First-principles data

When unstrained Ga2S3 (monoclinic, Cc) is measured, the band gap is 3.05 eV (single crystal, 300 K, thermoreflectance). When monoclinic Ga2S3 in Cc (-0.5% uniaxial strain along [010]) is calculated with MGGAC, the calculated band gap is 2.97 eV.
As measured, unstrained CdSe (α, P63mc) has a band gap of 1.74 eV (298 K). We ran HSE06 hybrid DFT on wurtzite CdSe (-1% biaxial strain in the (10-10) plane) and found that its calculated band gap is 1.58 eV.
When PtRu in R-3m is calculated with HSE06 hybrid DFT, the calculated band gap is 0.00 eV.
When GaB2As3 in I-4m2 is calculated with SCAN0, the calculated band gap is 1.99 eV.
We ran AM05 on HfZr2SiO8 in I-42m (at 20 GPa) and found that its calculated band gap is 4.11 eV.
When MgTiIrGa in F-43m is calculated with WC, the calculated band gap is 1.00 eV.
Experiment gives unstrained Mn3Ge (phase not stated) a band gap of 0 eV (a metal, no gap). When hexagonal Mn3Ge (+2.4% biaxial strain in the (0001) plane) is calculated with HSE06 hybrid DFT, the calculated band gap is 0.00 eV.
We ran HSE06 hybrid DFT on ordered In0.5Ga0.25Al0.25Se in C2 (+1.5% biaxial strain in the (001) plane) and found that its calculated band gap is 1.97 eV.
We ran SOGGA11-X on IrBr3 in C2/m and found that its calculated band gap is 4.89 eV.
We ran DFT (PBEsol) on Cs2Sr2PBi in P4mm (+1.5% biaxial strain in the (100) plane) and found that its calculated band gap is 0.85 eV.
Measurements on GaAl2N3 (alloy, P63mc) find a band gap of 4.87 eV (film, optical transmittance and reflectance). We ran HSE06 hybrid DFT on GaAl2N3 in P3m1 (+2% biaxial strain in the (0001) plane) and found that its calculated band gap is 4.15 eV.
Measurements on unstrained LaC2 (I4/mmm) find a band gap of 0 eV (a metal, no gap). When LaC2 in I4/mmm (on the lattice of EuC2) is calculated with HSE06 hybrid DFT, the calculated band gap is 0.00 eV.